Q: What does HSE06 hybrid DFT give for Ag7Zr6F31 (space group R-3)?
A: The lattice constant a is 14.03 Å, the lattice constant c is 9.907 Å, the density is 5.576 g/cm³, the mean distance to the nearest neighbour is 2.171 Å, the shortest distance from Ag to its first shell of neighbours is 2.479 Å and the longest distance from Ag to its first shell of neighbours is 3.162 Å.
When it is measured, a = 14.009, c = 9.79 Å (diffraction).

Q: What does DFT (PBEsol) give for FeLuNO (space group P4/mmm) (↑↑ spin arrangement)?
A: The lattice constant a is 3.259 Å, the lattice constant c is 4.288 Å, the density is 9.508 g/cm³ and the mean distance to the nearest neighbour is 2.144 Å.